Calculated properties

[PET-OMAD-S (machine-learned potential)] Ti3AlCN [P-3m1]: volume = 12.1 Å³/atom
[DFT-r2SCAN] Fr2NaGaCl5F [I4mm]: volume = 26.9 Å³/atom
[DFT-HSE06] Al4N3Sb [P3m1], at 3 GPa: volume = 13.6 Å³/atom
[DFT (LDA)] GaHg2CuSe3S [Cm]: volume = 23.5 Å³/atom
[SevenNet-l3i5 (machine-learned potential)] SnBaF6 [R-3m]: volume = 15.9 Å³/atom
[PET-OMAD-S (machine-learned potential)] AlPdTe4 [C2/m], -2.4% (001) biaxial strain: volume = 24.4 Å³/atom
[DFT-r2SCAN] ScRbC2S6 [R-3]: volume = 25.2 Å³/atom
[DFT-PBEsol] NiO [P3m1]: volume = 10.6 Å³/atom; vs measured: NiO (Fm-3m): volume = 9.08 Å³/atom (diffraction)